| Crystal | Symmetry | Case | Theory | Remark | Computed E_gap [eV] | expt. |
|---|---|---|---|---|---|---|
| skutterudite CoAs₃ | - | - | HSE06+D3 | - | 0.52 | band gap = 0.18 eV (skutterudite, polycrystal, hot-pressed, thermal gap from resistivity) |
| CaZn2P2 | P-3m1 | - | rev-vdW-DF2 | - | 0.83 | - |
| CsSbS₂ | #14 | - | r2SCAN0 | - | 3.52 | - |
| zircon-type ZrSiO₄ | - | single point on the r2SCAN geometry | PBEsol with ACBN0's U's | - | 6.91 | band gap = 6.5 eV (body-centred tetragonal, approximate experimental value) |
| Pb₄(BO₃)₂(SO₄) | #14 | single point on the r2SCAN geometry | DD-RSH-CAM with spin-orbit coupling | - | 5.04 | band gap = 4.03 eV (monoclinic) |
| Li2MoO3(TeO3) | P21/c | on the r2SCAN structure | DD-RSH-CAM with spin-orbit coupling | - | 5.43 | - |
| orthorhombic I | - | - | HSE06 | - | 2.06 | band gap = 1.35 eV (electrical and photoconductivity measurements) |
| Cs₂Hg₃I₈ | #8 | - | HSE06+D3 | it relaxed far from the starting structure | 2.63 | - |
| wurtz-stannite AgCd₂GaS₄ | - | single point on the r2SCAN geometry | HSE06 with spin-orbit coupling | - | 2.22 | band gap = 2.28 eV (single crystal, 297 K, optical absorption edge) |
| chalcopyrite CdGeAs₂ | #122 | - | LDA | - | 0.00 | band gap = 0.57 eV |
| ScAlO₃ perovskite | #62 | - | PBE | - | 4.65 | - |
| VMoO₅ | #85 | - | MS2 | - | 1.62 | optical gap = 0.9 eV (direct allowed extrapolation, lower of two edges, photoacoustic spectroscopy) |
| marcasite-type RuSb2 | Pnnm | on the r2SCAN structure | r2SCAN with its own U and V | - | 0.47 | band gap = 0.29 eV (marcasite, single crystal, electrical resistivity) |
| Cs₂CrO₄ | #62 | - | LDA | - | 3.16 | - |
| orthorhombic HoCoO₃ | - | - | r2SCANh | 4f levels left out | 2.50 | - |
| CoCO₃ | #167 | - | PBE0 | - | 5.23 | - |
| α-Na2B4O7 | P-1 | - | HSEsol | - | 6.41 | - |
| 2H-WSe2 | P63/mmc | on the r2SCAN+rVV10 structure | PBE0 | - | 2.15 | band gap = 1.25 eV (an indirect gap, at an unstated temperature) |
| chalcopyrite AgGaS₂ | - | single point on the r2SCAN geometry | an optimally tuned hybrid with spin-orbit coupling | - | 2.62 | band gap = 2.7 eV |
| rutile MgF2 | P42/mnm | on the r2SCAN structure | LAK | - | 7.94 | optical gap = 11.8 eV (single crystal, approximate one-photon absorption edge) |
| B1 MgO | - | - | HSE06 | - | 6.54 | band gap = 8.0 eV (NaCl type) |
| NaInTe2 | I4/mcm | on the r2SCAN+rVV10 structure | HSE06 | - | 1.34 | - |
| Cd4P2I3 | Pbca | - | vdW-DF2 | - | 0.95 | - |
| olivine LiNiPO₄ | - | - | HSE06+D3 | D3 may have made this false | 5.58 | optical gap = 5.1 eV (powder, main absorption edge in diffuse reflectance) |